First-principles data

| Compound | Symmetry | Case | experiment | Functional | Remark | Result |
|---|---|---|---|---|---|---|
| GeSiO4 | P-421m | -2.4% biaxial strain in the (100) plane | - | DFT-PBEsol | - | lattice constant c 5.462 Å; density 5.362 g/cm³; mean distance to the nearest neighbour 1.779 Å; shortest distance from Si to its first shell of neighbours 1.762 Å; longest distance from Si to its first shell of neighbours 1.848 Å; strain normal to the (100) plane 2.596 % |
| In3GaAs3P | Amm2 | - | - | r2SCAN+D3(BJ)-ATM | - | volume 26.0 Å³ per atom |
| γ-CuI | F-43m | - | bulk modulus = 35.5 GPa | DFT-PBE | - | bulk modulus 38 GPa |
| Pt2Ni2GeSi3 | Pm | +1.6% biaxial strain in the (001) plane | - | DFT-PBEsol | - | longest distance from Pt to its first shell of neighbours 2.909 Å; strain normal to the (001) plane -1.671 % |
| AlB$_3$N$_4$ | P3m1 | under biaxial strain of +2% in the (11-20) plane | - | DFT-PBE | - | calculated band gap 3.38 eV |
| Hf$_2$ScKO$_6$ | C2/m | - | - | MACE-MPA-0 (machine-learned potential) | - | shear modulus (Hill average) 44.15 GPa; Young's modulus (Hill average) 114.3 GPa; Poisson's ratio (Hill average) 0.294; longitudinal speed of sound in a polycrystal 5.239 km/s; transverse speed of sound in a polycrystal 2.828 km/s; elastic Debye temperature 371.7 K |
| HgCd$_4$S$_5$ | Imm2 | under biaxial strain of +2% in the (001) plane | - | DFT (LDA) | - | volume 24.7 Å³ per atom |
| Bi3AsSe6 | - | sheet | - | DFT-r2SCAN | - | calculated smallest direct gap 1.345 eV |
| MgS | F-43m | - | MgS (Fm-3m): volume = 17.61 Å³/atom (diffraction) | DFT-PBEsol | - | volume 22.5 Å³ per atom |
| TaK$_3$O$_8$ | I-42m | under biaxial strain of -1.5% in the (001) plane | unstrained TaK3O8 (I-42m): highest zone-centre phonon = 833 cm⁻¹ (powder, room-temperature Raman) | DFT-PBEsol | without LO-TO splitting | highest zone-center phonon frequency 902 cm⁻¹ |
| AlLaO$_3$ | Imma | - | AlLaO3 (perovskite, R-3c): formation enthalpy = -1801.6 kJ/mol (298 K) | DFT-PBEsol | - | formation energy -3.42 eV per atom |
| orthorhombic Cu$_3$AsS$_4$ | - | under biaxial strain of +0.5% in the (001) plane | - | PET-OMat-S (machine-learned potential) | - | energy relative to the unstrained cell 0.450 meV/atom; mean in-plane stress, positive in tension 0.775 GPa |